DFT results

1. BiSb3Se6 [Pm]: r2SCAN+D3(BJ) density 6.269 g/cm³, mean distance to the nearest neighbour 2.777 Å, lattice constant a 7.060 Å, lattice constant b 4.048 Å, lattice constant c 9.991 Å, β of the conventional cell 103.6 °
2. CaFeO3 [Pm-3m], on the lattice of BaFeO3: rVV10+U calculated band gap 0.0 eV
3. Al5P2As2Bi [R3m], -0.5% (0001) biaxial strain: HSE06 hybrid DFT energy relative to the unstrained cell 0.633 meV/atom, mean in-plane stress, positive in tension -0.822 GPa
4. Zr2Pd [C2/m]: HSE06 hybrid DFT volume 20 Å³ per atom [measured: Zr2Pd (I4/mmm): volume 19.87 Å³/atom (diffraction)]
5. SrS3 [P-421m]: r2SCAN meta-GGA hole mass (harmonic mean over directions) 1.360 m_e
6. ZnRh2Pt [I4/mmm]: MACE-MPA-0 (machine-learned potential) (remark: without LO-TO splitting) highest zone-center phonon frequency 205 cm⁻¹
7. PbCr2O6 [P-31m]: SOGGA net magnetic moment 0.2 μB per atom
8. Ca3Ga2As4 [C2/c]: MACE-MPA-0 (machine-learned potential) lowest optical phonon at the zone centre (negative if imaginary) 65.46 cm⁻¹
9. hexagonal WC [P-6m2], +2.4% uniaxial strain along [0001]: SevenNet-0 (machine-learned potential) energy relative to the unstrained cell 11.97 meV/atom, uniaxial stress, positive in tension 15.51 GPa
10. Sc3In2GaN6 [P3m1], sheared by +2.25% between the [1-100] and [0001] axes: DFT (PBEsol) (remark: without LO-TO splitting) highest zone-center phonon frequency 663 cm⁻¹
11. CoIrGe2 [Pmn21], +2% uniaxial strain along [010], other dimensions held: r2SCAN+SOC density of states within about 0.2 eV of the Fermi level 0.706 states/eV per atom
12. CsKS [R-3m]: HSE06 hybrid DFT calculated band gap 3.0 eV
13. GaCl [C2/m]: PET-OMAD-S+D3(BJ) (machine-learned potential) volume 25 Å³ per atom
14. InClBr2 [Cm]: DFT-LDA calculated band gap 2.5 eV
15. LiZn2GaPb [I-4m2]: HSE06 hybrid DFT (remark: doubtful: the cell is unstable against strain in DFT) bulk modulus 41 GPa
16. V3Nb3Ir2 [R32]: DFT (PBEsol) resistivity at 300 K 37 μΩ cm
17. ordered ZnS0.4Se0.4Te0.2 [R3m]: DFT (PBEsol) formation energy -0.6 eV per atom
18. ScTiW4 [F-43m], lattice parameters set to ScTiFe4 values: SevenNet-0 (machine-learned potential) lowest optical phonon at the zone centre (negative if imaginary) -40.03 cm⁻¹
19. ordered Ta0.5Nb0.5WMo4 [P-1], -1.2% (100) biaxial strain: DFT (PBEsol) (remark: without LO-TO splitting) highest zone-center phonon frequency 279 cm⁻¹
20. FrRbK2OI2 [I4mm]: DD-RSH-CAM calculated smallest direct gap 4.117 eV
21. SrCaTe2 [R-3m]: PET-OMat-S (machine-learned potential) volume 35 Å³ per atom
22. MgNi3S4 [P-43m], lattice parameters set to MnNi3S4 values: optB88-vdW+SOC density of states within about 0.2 eV of the Fermi level 0.822 states/eV per atom
23. CSi3 [P-3m1]: DFT (PBEsol) volume 14 Å³ per atom
24. GaS2 [P1]: r2SCAN meta-GGA (remark: doubtful) lattice constant b 6.079 Å